Computed values

Task: estimate the r²SCAN result for beta-Si3N4 in P63/m, hexagonal (+3.6% (0001) biaxial strain, out-of-plane dimension fixed).
Answer: theoretical smallest direct gap 4.694 eV
Experiment gives unstrained Si3N4 (c (cubic), Fd-3m) a band gap of 4.8 eV.

Q: What does PBE+D3 give for Cu8SbAs3 in Amm2, orthorhombic (remark: doubtful: it includes the strain energy of another functional's geometry)?
A: The formation energy is 0.06 eV per atom.

Q: What does GGA-PBE give for a 2D slab of NbMoS4 (uniaxial ΔL/L0 = +1.5% along the in-plane direction orthogonal to a shortest lattice vector)?
A: The density of states within about 0.2 eV of the Fermi level is 0.473 states/eV per atom.

Task: estimate the PET-OMat-S (machine-learned potential) result for SnGeSi4N8 in Pm, monoclinic (-3% isotropic strain within the (001) plane).
Answer: energy relative to the unstrained cell 21.93 meV/atom and mean in-plane stress, positive in tension -10.24 GPa

Task: estimate the revTPSS result for AlSi2TaO8 in I-4m2, tetragonal (with the lattice vectors of ScSi2TaO8).
Answer: electron effective mass 1.34 electron masses

Q: What does SevenNet-0 (machine-learned potential) give for antiperovskite Ca3SnO?
A: The volume is 22.7 Å³ per atom.
As measured, it has a volume of 22.59 Å³/atom (diffraction).

Task: estimate the WC result for K2NaCl3 in I4/mmm, tetragonal (-1% isotropic strain within the (001) plane).
Answer: electron effective mass 0.44 electron masses

Q: What does GGA-PBEsol give for Ba2AlTaO6 in P4/mmm?
A: The elastic constant C33 is 245.8 GPa, the elastic constant C44 is 124.3 GPa, the Poisson's ratio (Hill average) is 0.228, the longitudinal speed of sound in a polycrystal is 6.548 km/s, the transverse speed of sound in a polycrystal is 3.887 km/s and the elastic Debye temperature is 549.4 K.

Q: What does DFT-LDA give for LaFe2Ge2 in I4/mmm, tetragonal (remark: doubtful: it includes the strain energy of another functional's geometry)?
A: The formation energy is -0.54 eV per atom.

Q: What does GW (G0W0 from PBEsol) give for ScInN2 in P4/nmm, tetragonal?
A: The theoretical smallest direct gap is 1.646 eV.

Task: estimate the r2SCAN+rVV10 result for NbMoN2 in Imm2.
Answer: density of states within about 0.2 eV of the Fermi level 0.361 states/eV per atom

Q: What does vdW-DF-cx give for Ca3AsSb in Pmm2 (+2% biaxial strain in the (001) plane, other dimensions held)?
A: The theoretical band gap is 0.79 eV.

Q: What does r²SCAN give for Hg2Mn2SeTe3 in P3m1, trigonal (remark: doubtful: it relaxed to a cell whose proportions differ from the given one's by over 8%)?
A: The volume is 28.1 Å³ per atom.

Task: estimate the WC result for a 2D slab of BiSbSe3.
Answer: ionization energy 5.57 eV

Task: estimate the revTPSS result for Cu in Fm-3m, cubic.
Answer: density of states within about 0.2 eV of the Fermi level 0.292 states/eV per atom, mean Fermi velocity 11.06 10⁵ m/s, shear modulus (Hill average) 66.90 GPa, Young's modulus (Hill average) 178.3 GPa, elastic constant C11 221.9 GPa and elastic constant C12 155.8 GPa
In experiments on it, the shear modulus is 46 GPa (99.90% pure), the Young's modulus is 125 GPa (annealed), the C11 is 170 GPa (single crystal, 300 K, ultrasonic pulse-echo) and the C12 is 121.4 GPa (fcc).

Q: What does PET-OMat-S (machine-learned potential) give for a sheet of GaTe (+0.75% biaxial strain in its plane) (remark: without LO-TO splitting)?
A: The highest zone-center phonon is 266 cm⁻¹.

Task: estimate the GGA-PBE result for FePd in P-6m2, hexagonal.
Answer: magnetic moment 1.61 μB per atom
In experiments on Fe0.5Pd0.5 (alloy, Fm-3m), the saturation moment per atom is 1.604 μB.

Task: estimate the r²SCAN result for brookite TiO2 in Pbca, orthorhombic (shear strain of +3.6% between the [010] and [001] directions).
Answer: mean distance to the nearest neighbour 1.887 Å, shortest distance from O to its first shell of neighbours 1.869 Å and longest distance from O to its first shell of neighbours 2.107 Å

Task: estimate the GGA-PBE result for AuSbS2 in C2/m, monoclinic (at 2 GPa).
Answer: lattice constant a 6.955 Å, lattice constant b 3.854 Å, lattice constant c 7.348 Å, density 7.534 g/cm³, mean distance to the nearest neighbour 2.619 Å and shortest distance from S to its first shell of neighbours 2.566 Å

Task: estimate the PET-OMat-S (machine-learned potential) result for CuPt-type InGaP2.
Answer: volume 23.6 Å³ per atom

Q: What does GGA-PBE give for NbW2MoSi8 in P2/m, monoclinic (+1% isotropic strain within the (010) plane)?
A: The density of states within about 0.4 eV of the Fermi level is 0.210 states/eV per atom.

Q: What does TPSS give for hcp Hf in P63/mmc?
A: The density of states within about 0.2 eV of the Fermi level is 0.785 states/eV per atom and the mean Fermi velocity is 4.020 10⁵ m/s.

Q: What does r²SCAN give for TiSSe in P-3m1, trigonal (at 2 GPa)?
A: The density of states within about 0.2 eV of the Fermi level is 0.218 states/eV per atom.

Q: What does SCAN give for CrAl3O6 in R3, rhombohedral (remark: doubtful: the k-points may have missed a band edge, or a crossing of bands)?
A: The electron effective mass is 2.89 electron masses.

Task: estimate the r²SCAN result for NbCo4Ni3Si4 in Pm, monoclinic (remark: doubtful: it includes the strain energy of another functional's geometry).
Answer: formation energy -0.31 eV per atom

Task: estimate the PBE+D3(BJ) result for WMo2ReS8 in Pmm2, orthorhombic.
Answer: volume 17.2 Å³ per atom

Q: What does r²SCAN give for a 2D slab of InGaNb2S4Se4 (remark: doubtful)?
A: The electron affinity is 5.38 eV.

Task: estimate the GGA-PBEsol result for FeCoPdNi in Pmmm (-1.5% biaxial strain in the (100) plane).
Answer: theoretical band gap 0.00 eV

Q: What does GW (G0W0 from PBE) give for zinc-blende CdS (+1.5% isotropic strain within the (111) plane)?
A: The theoretical smallest direct gap is 1.661 eV.
As measured, unstrained CdS (cubic, F-43m) has a band gap of 2.41 eV.

Q: What does GGA-PBE give for TiRuIrAl in P4mm, tetragonal (uniaxial strain ∥ [001]: +1.5%) (remark: without LO-TO splitting)?
A: The highest zone-center phonon is 392 cm⁻¹.

Task: estimate the r2SCAN+D3(BJ) result for NaLiC2 in Imm2, orthorhombic (+3% isotropic strain within the (010) plane) (remark: without LO-TO splitting).
Answer: highest zone-center phonon 1920 cm⁻¹

Task: estimate the GGA-PBE result for cubic PtBi2.
Answer: volume 26.6 Å³ per atom
When it is measured, the volume is 25.08 Å³/atom (diffraction).